First-principles data

r²SCAN+D3(BJ) predicts that Sr4ZnCdP2As2 [Pm, monoclinic] has a volume per atom of 28.3 Å^3/atom.

r²SCAN+D3(BJ) gives MgMoN2 [P6_3/mmc, hexagonal] a volume per atom of 9.5 Å^3/atom. As measured, it has a volume of 9.68 Å³/atom (298 K, diffraction).

LAK predicts that Ba2ZrSnO6 [Fm-3m] has a volume per atom of 14.8 Å^3/atom.

PET-MAD-S 1.6 (machine-learned potential) gives ilmenite-type zinc metagermanate [R-3, rhombohedral] a volume per atom of 9.9 Å^3/atom.

HSEsol gives TiCr2 [Fd-3m, cubic] ((001) biaxial strain, ε = +3%) a volume per atom of 13.0 Å^3/atom. In the lab, unstrained TiCr2 (P63/mmc) shows a volume of 14.05 Å³/atom (diffraction).

PBEsol gives Ge3HfO8 [Cmmm, orthorhombic] a volume per atom of 10.2 Å^3/atom.

optB88-vdW predicts that HfZrSe2Te2 [P3m1] has a volume per atom of 29.0 Å^3/atom.

MACE-MPA-0 (machine-learned potential) gives V4InZnC2 [P-6m2, hexagonal] a volume per atom of 12.8 Å^3/atom.